First-principles data

cubic ZrO2 / r2SCAN / volume 11.0 Å³/atom; vs experiment: volume 11.34 Å³/atom (diffraction)
HgAuSCl (space group P21/m) / r2SCAN+D3 / magnetization M 0.00 Bohr magnetons per atom
CaY2Se4 (space group P2/m) / DD-r2SCANH with spin-orbit coupling / calculated band-gap energy 2.29 eV
LuPtP (space group P-62m) / r2SCAN / volume 17.1 Å³/atom
Na2LiBe3As3 (space group R3m) / r2SCAN+rVV10 / volume 18.1 Å³/atom
Ba2Ca2As2O (space group I4/mmm) / r2SCAN+rVV10 / volume 26.6 Å³/atom
tetragonal Mo2B, NM calculation / r2SCAN / volume 12.1 Å³/atom; vs experiment: Mo2B (I4/mcm): volume 12.15 Å³/atom (diffraction)
K8Li8Cd3S11 (space group P3m1) / r2SCAN+rVV10 / volume 22.6 Å³/atom
beta-BiI (space group C2/m) / r2SCAN+D3 / crystallographic density D_x 6.82 g/cc / energy above the lowest-energy combination of other phases 13 meV per atom
Mn4NBr5 (space group P31m) / r2SCAN+U+rVV10 / enthalpy of formation -0.96 eV per atom
KCa2Cd2P3 (space group R-3m) / HSE06 / calculated band-gap energy 1.28 eV
AgTeO3 (space group P21/m) / r2SCAN+rVV10 / magnetization M 0.00 Bohr magnetons per atom
AlAcO3 (space group Pm-3m) / r2SCAN / enthalpy of formation -3.60 eV per atom
La6Pt3Cd2As7 (space group R3m) / r2SCAN / bulk modulus B 86 GPa
NbIrGe (space group Pnma) / r2SCAN / crystallographic density D_x 12.71 g/cc / cohesion energy 6.40 eV per atom / N(E_F) 0.197 per eV per atom
r-BS / r2SCAN / crystallographic density D_x 2.46 g/cc / cohesion energy 5.05 eV per atom